Calculated properties

We ran HSE06 hybrid DFT on monoclinic Sr3Ca3HfO8 (C2/m, No. 12) and found that its calculated energy gap is 5.5 eV.
When Y3Au2Ag3 (P-62m) (+3% uniaxial strain along [11-20]) is calculated with r2SCAN meta-GGA, the average DOS within approximately ±0.2 eV of the Fermi level is 0.542 states/eV per atom, the E_strained − E_unstrained is 4.921 meV atom⁻¹ and the longitudinal stress in uniaxial tension (+) or compression (−) is 2.294 GPa.
We ran r2SCAN meta-GGA on tetragonal Zr4GaB (P4/mcc, No. 124) and found that its mass density is 6.682 g/cm^3, its mean NN distance is 2.646 Å, its cell parameter a is 6.404 Å, its lattice parameter c is 5.398 Å and its mean distance between the zirconium site and the 2 closest atoms is 2.636 Å.
When orthorhombic SnHg3S4 (Pmm2, No. 25) is calculated with r2SCAN meta-GGA (remark: doubtful: it includes the strain energy of another functional's geometry), the relative energy E_rel (reference: I-42m ordering) is 2.421 meV atom⁻¹.
In experiments on CdTe (F-43m), the refractive index is 2.67 (infrared). We ran DFT-LDA on cinnabar CdTe (P3121) and found that its E_onset (α = 10 μm⁻¹) is 2.081 eV, its reflectance (589 nm) is 43.67 %, its refractive index at 589 nm is 4.838, its extinction coefficient at 589 nm is 0.520, its refractive index at 193 nm is 1.068 and its extinction coefficient at 193 nm is 2.000.
When In6WO12 (R-3) (+2.4% biaxial strain in the (10-10) plane, other dimensions held) is calculated with HSE06 hybrid DFT, the calculated energy gap is 3.2 eV.
When tetragonal Pb2ZrO2Se2 (I4/mmm, No. 139) (+3% uniaxial strain along [110]) is calculated with DFT (PBEsol), the electron effective mass m* is 0.25 mₑ.
When In2AlGaS4 (P1) (on the lattice of In2AlGaSe4) is calculated with DFT (PBEsol), the mean NN distance is 2.452 Å and the mean distance between the sulfur site and the 2 closest atoms is 2.314 Å.
When rhombohedral PdRuF6 (R-3, No. 148) is calculated with r2SCAN meta-GGA (remark: doubtful: the run may have ended in a false, metastable or unconverged electronic or spin state), the average DOS within approximately ±0.4 eV of the Fermi level is 0.366 states/eV per atom and the spin polarization near the Fermi level is -96.37 %.
In the lab, AgAlS2 (chalcopyrite, I-42d) shows a band gap of 3.13 eV. We ran TM on orthorhombic AgAlS2 (Pna21, No. 33) and found that its calculated energy gap is 2.3 eV.
We ran PET-OMAD-S (machine-learned potential) on Cu2MgSnS2Se2 (C2) and found that its Hill shear modulus is 20.42 GPa, its Young's modulus (Voigt–Reuss–Hill average) is 55.31 GPa, its Poisson's ratio (Hill) is 0.355, its aggregate compressional wave velocity VP is 4.400 km/s, its polycrystalline shear wave velocity is 2.088 km/s and its θD from elastic constants is 250.3 K.
We ran HSE06 hybrid DFT on hexagonal In2HfC (P63/mmc, No. 194) and found that its heat of formation is 0.8 eV/atom.
When Cs2SnF6 (Fm-3m) is calculated with DFT (PBEsol), the calculated minimum direct band gap is 5.775 eV.
We ran r2SCAN+D3(BJ) on triclinic C8H12O4 (P-1, No. 2) (at 6 GPa) and found that its lowest optical phonon frequency at Γ (imaginary shown as negative) is 101.9 1/cm.
Experimentally, Mn (I-43m) at ambient pressure has an ordered moment of 0.6 μB (for Mn). When cubic Mn (Im-3m, No. 229) (at 10 GPa) is calculated with DFT-LDA, the average DOS within approximately ±0.2 eV of the Fermi level is 1.954 states/eV per atom, the avg. Fermi velocity vF is 3.343 10⁵ m/s, the spin polarization near the Fermi level is 12.83 %, the maximum atom-resolved spin moment is 0.291 μB and the enthalpy difference with respect to the P63/mmc structure is 128.3 meV atom⁻¹.
When CuIn4MnSe8 (R3m) is calculated with PET-OMat-S (machine-learned potential), the lowest optical phonon frequency at Γ (imaginary shown as negative) is 37.44 1/cm.